DFT results

| Compound | Symmetry | System | Functional | Result | experimental value |
|---|---|---|---|---|---|
| YNiSb | R3m | temperature: 300 | Boltzmann equation in PET-MAD, on a structure that the potential relaxed and DFT didn't | average lattice thermal conductivity at room temperature from the Boltzmann transport equation with a machine-learned potential 3.55 W/m-K; κL along the highest-κL direction (BTE, MLIP, 300 K) 3.61 W/m-K; lattice thermal conductivity along the least conductive direction at room temperature (BTE, machine-learned potential) 3.42 W/m-K; κph anisotropy ratio (max/min, 300 K, MLFF + BTE) 1.05; Tr(κL)/3 of the isotope-pure crystal at room temperature from the phonon Boltzmann equation with an ML interatomic potential 3.60 W/m-K; mean ratio of phonon linewidth to phonon frequency at room temperature from the Boltzmann equation with MLIP force constants 1.00 % | YNiSb (F-43m): thermal conductivity = 2.3 W/(m K) (300 K, lattice part) |
| Tc₇Ir | P-6m2 | - | r²SCAN | density ρ 12.87 g/cc; ΔE vs. competing phases 5 meV/atom; atomisation energy per atom 6.49 eV atom⁻¹; DOS at EF 0.86 per eV per atom | - |
| Te4I | R-3m | (11-20) surface | r2SCAN+rVV10 | vacuum work function 5.00 eV | - |
| CdSc₂S₄ thiospinel | - | - | r2SCAN+rVV10 | magnetic moment 0.00 μB/atom | - |
| ZnGa₄Se₅ | Cmcm | - | r²SCAN | calculated Kane energy EP of the lowest direct interband transition 2.27 eV | - |
| CuAlAs₄ | Pc | - | HSE | static dielectric constant 11.4 | - |
| ZnCoRhO₄(110) slab | Imma | spin-unpolarized | r²SCAN | ionization potential 5.03 eV | - |
| ScHfN₂ | I4₁/amd | spin-orbit: if heavy | the Boltzmann equation for a metal (r2SCAN, scaled by Ziman's formula, with PBEsol's spin-orbit correction) | electron-phonon resistivity at 77 K in the Ziman approximation 0.79 μΩ-cm | - |
| Cd₂Sn₂GeTe₃Se₂ | R3m | - | r2SCANh | atomic volume 30.5 Å³ per atom | - |
| BiInS₂ | R-3m | - | optB86b-vdW | density ρ 6.11 g/cc; ΔE vs. competing phases 81 meV/atom; DOS at EF 0.01 per eV per atom | - |
| Zn2AlPSe2 | Cmc21 | carriers: electrons | PBEsol, with HSE06's band energies | μn from full matrix elements, maximum over axes 790 cm² V⁻¹ s⁻¹; weighted electron mobility μ(m*_DOS/me)^(3/2) 50 cm² V⁻¹ s⁻¹; electron transport relaxation time τe 73 fs; magnitude of the Seebeck coefficient at an electron concentration of 10¹⁸ cm⁻³ in that model 230 μV K⁻¹; acoustic phonon contribution to electron resistivity (to the nearest 5%) 0.00 %; conduction-band density-of-states mass from the HSE06 band structure 0.16 m_e | - |
| Y₂O₂Te | I4/mmm | - | DD-r2SCANH with spin-orbit coupling | bandgap difference (lowest direct − fundamental, DD-r2SCANH) 1.16 eV | - |
| Ba₂HfTe₂Se₂(001) slab | Pbam | - | r2SCAN+rVV10 | surface formation energy 0.54 J/m^2 | - |
| SmPd₅Ag₄ | P4/mmm | - | phonons alone in r2SCAN, at 300 K | mean free path of conduction electrons at room temperature with the r2SCAN meta-GGA 32.0 nm | - |
| Cs₂HfF₆(01-11) slab | P-3m1 | - | r²SCAN | surface formation energy 0.18 J/m^2 | - |
| D03 TaW₃ | - | - | G₀W₀@r2SCAN | hot-electron lifetime at 2 eV (G0W0) 20.9 fs; hot-electron inelastic mean free path at 2 eV calculated with G0W0 16.8 nm; hot-electron inelastic mean free path at 5 eV calculated with G0W0 1.3 nm; hot-hole lifetime at 2 eV (G0W0) 10.1 fs; hot-hole inelastic mean free path λh at 2 eV from one-shot GW 4.4 nm | - |